Simulation summary

| Formula | Symmetry | System | lab value | Functional | Remark | Result |
|---|---|---|---|---|---|---|
| InBAl2As4 | Pm | -2.4% uniaxial strain along [100] | - | DFT-LDA | - | d_max from In to its first coordination shell 2.553 Å; mean lateral strain ε_lat 0.848 % |
| Ti2Al3C4 | P63/mmc | - | - | r²SCAN+SOC | - | calculated E_g 0.00 eV |
| As2V2O7 | P21/c | - | - | PBE+U | - | cell length a 4.901 Å; b lattice parameter 10.64 Å; c-axis lattice parameter 5.494 Å; lattice parameter β (conventional cell) 95.90 ° |
| BaPbAsI | Pmm2 | - | - | revTPSS | doubtful: it includes the strain energy of another functional's geometry | formation energy from the elements -0.68 eV/atom |
| YRu3Si2 | P6/mmm | ε_biax = -1.5% in the (11-20) plane, all other strains zero | - | DFT (PBEsol) | - | near-Fermi-level density of states (DOS, window half-width ≈ 0.2 eV) 0.864 states/eV per atom; E(ε) − E(0) 10.99 meV per atom; average in-plane stress (tensile positive) -7.682 GPa |
| Cd4SSe2Te | P3m1 | -1% (0001) biaxial strain | - | HSE06 hybrid DFT | - | calculated E_g 0.57 eV |
| AgAu3Cu2Sn2 | Pm | - | - | DFT (PBE) | - | cell volume per atom 18.7 Å³ per atom |
| CaSnO3 | R-3 | at 9 GPa | CaSnO3 (R-3) at ambient pressure: a = 5.487, c = 15.287 Å (diffraction); CaSnO3 (perovskite type, Pnma) at ambient pressure: density = 5.572 g/cm³ (X-ray cell volume) | DFT (PBEsol) | - | cell length a 5.436 Å; c-axis lattice parameter 14.74 Å; crystal density 5.462 g/cc; mean NN distance 2.071 Å; shortest O–neighbor distance in the first coordination shell 2.032 Å; d_max from O to its first coordination shell 2.376 Å |
| CuGaO2 | I4mm | at 4 GPa | CuGaO2 (R-3m) at ambient pressure: volume = 11.32 Å³/atom (diffraction) | PBE+D3(BJ) | - | cell volume per atom 12.3 Å³ per atom |
| HfVS4 | - | 2D sheet, uniaxially strained in-plane by +0.8%, normal to a shortest lattice vector | - | DFT-LDA | - | magnetization M 0.15 μB per atom |
| Na2TaNbO6 | R3 | +1% (0001) biaxial strain | - | DFT (PBEsol) | - | ε_⊥ (normal to the (0001) plane) -0.660 % |
| AuSb2 | Fm-3m | - | volume = 24.57 Å³/atom (diffraction) | PET-OMat-S (machine-learned potential) | - | cell volume per atom 27.0 Å³ per atom |
| Zn2SnGeO6 | R3 | - | - | DFT (PBEsol) | - | calculated minimum direct band gap 1.384 eV |
| TlLi3H8N4 | I-4 | - | - | HSE06@PBE | - | calculated E_g 2.70 eV |
| Ba2PbSnSe6 | P4/mmm | - | - | DFT (PBEsol) | - | formation energy from the elements -0.77 eV/atom |
| InGa2BN4 | P3m1 | - | - | DFT (PBEsol) | without LO-TO splitting | top zone-centre optical mode 1098 cm⁻¹ |
| TaNb2Ru3 | P4/mmm | -2.4% biaxial strain in the (100) plane | - | SevenNet-0 (machine-learned potential) | - | cell volume per atom 16.2 Å³ per atom |
| Cs2Pb2Br3Cl3 | R-3m | +1% (0001) biaxial strain | unstrained CsPbBr1.5Cl1.5 (alloy, Pnma): band gap = 2.6 eV (diffuse reflectance) | HSE06@PBE | - | calculated minimum direct band gap 2.220 eV |
| ordered MoSe0.75S1.25 | Cm | -2.4% (100) biaxial strain | - | GFN1-xTB (tight binding) | doubtful: it relaxed to a cell whose proportions differ from the given one's by over 8% | cell volume per atom 17.9 Å³ per atom |
| SnSi2O6 | C2 | -1.6% biaxial strain in the (001) plane | - | revTPSS | - | hole eff. mass (directional harmonic avg.) 2.971 m₀; E(ε) − E(0) 2.389 meV per atom; average in-plane stress (tensile positive) -0.927 GPa |
| LaBiAl2O6 | P42/mcm | - | - | r2SCAN meta-GGA | - | formation energy from the elements -2.98 eV/atom |
| Mn3Au2Al | Fd-3m | - | - | DFT (PBE) | - | calculated E_g sampled on the k-grid (possibly larger than the full-zone gap, set to 0 when less than 0.1 eV) 0.00 eV |
| 2H-SnS2 | P-3m1 | - | - | r²SCAN+D3(BJ) | doubtful: it includes the strain energy of another functional's geometry | E − E(Fd-3m) 0.12 meV per atom |
| VSSe | P-6m2 | alternating spin-up and spin-down (0001) planes | - | PBE+D3(BJ) | - | crystal density 5.044 g/cc; mean NN distance 2.413 Å |